Formula & Symmetry & Case & experiment & Functional & Remark & Result \\
\hline
tetragonal NaW₂O₆ (sodium tungsten oxide) & P4̄m2 & - & - & r²SCAN & - & density ρ 5.95 g/cm^3; E_hull (compound itself excluded from the hull) 153 meV atom⁻¹; cohesion energy 5.97 eV atom⁻¹; DOS(EF) 0.13 per eV per atom \\
olivine-type beryllium aluminate & - & - & band gap = 9.0 eV (single crystal, 300 K, estimate from VUV reflection and luminescence excitation spectra), density = 3.72 g/cm³ (chrysoberyl) & HSE & - & theoretical Eg (direct) 8.38 eV; density ρ 3.72 g/cm^3; E_hull (compound itself excluded from the hull) -17 meV atom⁻¹ \\
orthorhombic vanadium phosphorus triselenide & Cmc2₁ & - & - & r²SCAN & - & ΔHf -0.61 eV atom⁻¹ \\
orthorhombic Tl₂LaBr₅ (thallium lanthanum bromide) & Pnma & - & - & r²SCAN+rVV10 & - & magnetization M 0.00 μB per atom \\
tetragonal Zr₂FeCoSb₂ (zirconium iron cobalt antimonide) & P4̄m2 & j: 0.41, double counting: fixed, kelvin: 600 & - & PBEsol+DMFT at 600 K with J = 0.41 eV and a fixed double counting & - & share of the density of states projected onto magnetic ions at the poorer gap edge in dynamical mean-field theory (0 if there is no gap or a wide band sets it) 0.0 % \\
orthorhombic Ba₂ZnAs₂ (barium zinc arsenide) & Ibam & - & - & r²SCAN+rVV10 & - & magnetization M 0.00 μB per atom \\
monoclinic LuHfO₃F & Pc & - & - & HSE & - & theoretical energy band gap 6.07 eV \\
orthorhombic TiMn₂Fe₄Al₄Si₂ & Immm & - & - & r²SCAN & - & maximum local magnetic moment 2.64 μ_B; magnetization 0.81 T; unsigned degree of spin polarisation at EF 42 %; lowest energy among non-FM spin configurations, referenced to FM 32.1 meV per magnetic atom \\
GeS2Br6F6 & P-3 & - & - & HSE06+D3 & - & average volume per atom 22.6 Å³/atom \\
rhombohedral KSrCl₃ (potassium strontium chloride) & R3̄ & - & - & r²SCAN+rVV10 & - & theoretical energy band gap 5.95 eV \\
BaHgSn & P63/mmc & - & volume = 33.17 Å³/atom (diffraction) & r²SCAN & - & average volume per atom 34.2 Å³/atom \\
tetragonal Ta₄Ir₅P₅ (tantalum iridium phosphide) & I4̄ & - & - & r²SCAN & - & average volume per atom 17.9 Å³/atom \\
monoclinic V(SO₄)(OH) & C2/c & - & - & GGA-PBE & - & maximum local magnetic moment 1.53 μ_B; magnetization 0.26 T; unsigned degree of spin polarisation at EF 100 %; lowest energy among non-FM spin configurations, referenced to FM 14 meV per magnetic atom \\
tetragonal RbLa₂I₄Br & I4/mcm & - & - & HSE06+D3 & - & ΔHf -1.72 eV atom⁻¹ \\
orthorhombic Eu₂HF₃ & Pmn2₁ & - & - & r²SCAN+U, with Eu²⁺ and U = 5 eV & - & r2SCAN+U energy of the lowest unoccupied 4f state 12.5 eV; r2SCAN+U energy of the highest occupied 4f state 1.8 eV \\
trigonal TiNbMo intermetallic & P3̄m1 & - & - & GGA-PBE & - & magnetization M 0.00 μB per atom \\
U2O5 & C2/m & - & U2O5 (β, hexagonal): density = 10.76 g/cm³ & r²SCAN+U & - & density ρ 9.81 g/cm^3 \\
cubic VCoAs (vanadium cobalt arsenide) & F4̄3m & - & - & r²SCAN & - & maximum local magnetic moment 1.28 μ_B; magnetization 0.28 T; unsigned degree of spin polarisation at EF 100 % \\
trigonal Ta₃O₄ (tantalum oxide) & P3̄1m & - & - & HSE & - & theoretical Eg (direct) 1.78 eV \\
orthorhombic CsTaTeO₆ & Imma & - & - & r²SCAN & - & G-modulus 96 GPa; Young's modulus 233 GPa \\
tetragonal Rb₂FeF₆ (rubidium iron fluoride) & I4/mmm & - & - & HSE & - & magnetization M 0.00 μB per atom \\
cubic Ra₂CaMoO₆ (radium calcium molybdenum oxide) & Fm3̄m & - & - & HSE & - & theoretical energy band gap 3.56 eV \\
tetragonal NaLaFeO₄ (sodium lanthanum iron oxide) & P4/nmm & - & - & r²SCAN+U & the magnetic order is undecided & magnetization M 0.57 μB per atom \\
orthorhombic Na₃AlAs₂ (sodium aluminum arsenide) & Ibam & - & - & HSE & - & theoretical energy band gap 1.65 eV \\